Simulation summary

| Formula | Space group | Case | experimental value | Functional | Remark | Highest-frequency Γ mode without LO–TO splitting [cm^-1] |
|---|---|---|---|---|---|---|
| Ga4PAs2Sb | Pm | on the lattice of In4PAs2Sb | - | DFT-PBE | without LO-TO splitting | 242 |
| KCs | Pm$\bar{3}$m, No. 221 | biaxial ε$_{∥}$ = -1%, (001) plane | - | DFT-r2SCAN | without LO-TO splitting | 54 |
| AlGaNa$_{2}$O$_{4}$ | P$\bar{3}$m1, No. 164 | - | - | DFT-PBEsol | without LO-TO splitting | 706 |
| As$_{2}$Te$_{2}$Se | R3m, No. 160 | using the As$_{2}$Te$_{2}$S cell parameters | - | SevenNet-l3i5+D3(BJ) (machine-learned potential) | without LO-TO splitting | 225 |
| CdZn5Se3Te3 | P3m1 | - | - | PET-OMAD-S+D3(BJ) (machine-learned potential) | without LO-TO splitting | 238 |
| AlGaInP$_{3}$ | P3m1, No. 156 | - | - | GFN1-xTB (tight binding) | without LO-TO splitting | 388 |
| beta-Si$_{3}$N$_{4}$ | - | biaxial ε$_{∥}$ = +2.4%, (0001) plane | unstrained Si3N4 (P63/m): highest zone-centre phonon = 1047 cm⁻¹ (Raman) | non-SCC DFTB (tight binding) | without LO-TO splitting | 1072 |
| CaF$_{2}$ | P4$_{2}$/mnm, No. 136 | biaxial ε$_{∥}$ = +3.6%, (001) plane | unstrained CaF2 (fluorite, Fm-3m): highest zone-centre phonon = 323 cm⁻¹ (single crystal, 300 K, Raman spectroscopy) | DFT (LDA) | without LO-TO splitting | 422 |
| w-BN | - | biaxial ε$_{∥}$ = -1.2%, (0001) plane | unstrained BN (hexagonal, AA' stacking, P63/mmc): highest zone-centre phonon = 1367 cm⁻¹ (infrared spectroscopy) | revPBE+D3 | without LO-TO splitting | 1137 |
| AlGaAsSb | Pmm2, No. 25 | using the GaAlPSb cell parameters | - | MACE-MPA-0 (machine-learned potential) | without LO-TO splitting | 347 |
| fluorite-type MgF$_{2}$ | - | - | MgF2 (rutile, P42/mnm): highest zone-centre phonon = 511.2 cm⁻¹ (single crystal, 300 K, Raman spectroscopy) | DFT-PBEsol | without LO-TO splitting | 397 |
| ZrGeO$_{4}$ | P$\bar{4}$m2, No. 115 | - | ZrGeO4 (I41/a): highest zone-centre phonon = 802 cm⁻¹ (powder, Raman spectroscopy) | MACE-MPA-0 (machine-learned potential) | without LO-TO splitting | 670 |
| Zr$_{2}$HfBa$_{3}$O$_{9}$ | P4/mmm, No. 123 | - | - | SevenNet-0+D3(BJ) (machine-learned potential) | without LO-TO splitting | 735 |
| In$_{2}$PAs | P$\bar{4}$m2, No. 115 | - | - | MACE-MPA-0 (machine-learned potential) | without LO-TO splitting | 288 |
| fluorite-type NiSi$_{2}$ | - | - | - | DFT (LDA) | without LO-TO splitting | 334 |
| HgCdSTe | R3m, No. 160 | external pressure of 1 GPa | - | DFT-r2SCAN | without LO-TO splitting | 262 |
| wurtzite MgTe | P6$_{3}$mc, No. 186 | +0.8% [0001] uniaxial strain | - | DFT-PBE | without LO-TO splitting | 253 |
| MoWS$_{4}$ | P$\bar{6}$m2, No. 187 | biaxial ε$_{∥}$ = -1%, (0001) plane | - | PBE+D3(BJ) | without LO-TO splitting | 471 |
| CsCl-type RbI | - | biaxial ε$_{∥}$ = -1%, (001) plane | RbI (Fm-3m): highest zone-centre phonon = 76 cm⁻¹ (film, far-infrared transmission) | PET-MAD-S 1.6+D3(BJ) (machine-learned potential) | without LO-TO splitting | 73 |
| V$_{2}$TiWO$_{8}$ | P2/m, No. 10 | - | - | MACE-MPA-0 (machine-learned potential) | without LO-TO splitting | 677 |
| AgCuCl2 | P3m1 | +3.6% biaxial strain in the (0001) plane, other dimensions held | - | GFN1-xTB (tight binding) | without LO-TO splitting | 237 |
| PbSe | - | 2D form, using the SnSe cell parameters | - | DFT-PBE | doubtful: a control may not isolate what it is meant to, or may not be quite as described; without LO-TO splitting | 161 |
| HgSe$_{2}$ | Pa$\bar{3}$, No. 205 | using the HgS$_{2}$ cell parameters | - | DFT-PBE | without LO-TO splitting | 266 |
| PdCoFe$_{2}$ | P4/mmm, No. 123 | biaxial ε$_{∥}$ = -1.5%, (001) plane | - | EAM (force field) | without LO-TO splitting | 288 |
| 2H-Au | - | - | - | PBE+D4 | without LO-TO splitting | 151 |
| cubic AlN | F$\bar{4}$3m, No. 216 | - | AlN (F-43m): highest zone-centre phonon = 646 cm⁻¹ (film, infrared spectroscopic ellipsometry) | LAK | without LO-TO splitting | 668 |
| orthorhombic FeS$_{2}$ | - | biaxial ε$_{∥}$ = +2%, (001) plane | unstrained FeS2 (Pnnm): highest zone-centre phonon = 455 cm⁻¹ (Raman scattering) | DFT (LDA) | without LO-TO splitting | 467 |
| CdFe$_{4}$Mn$_{2}$Ge | R$\bar{3}$m, No. 166 | - | - | MACE-MPA-0 (machine-learned potential) | without LO-TO splitting | 276 |
| VZrRuN3 | P-6 | - | - | PET-OMat-S (machine-learned potential) | without LO-TO splitting | 616 |
| C$_{3}$Hf$_{3}$N$_{8}$ | Imm2, No. 44 | - | - | PET-OMAD-S (machine-learned potential) | without LO-TO splitting | 1356 |
| V$_{2}$CN | P4/mmm, No. 123 | (110)-plane biaxial strain: -2.4%, cell clamped out of plane | - | DFT-PBE | without LO-TO splitting | 667 |
| GeSi$_{3}$C$_{4}$ | Pmm2, No. 25 | - | - | DFT-PBEsol | without LO-TO splitting | 849 |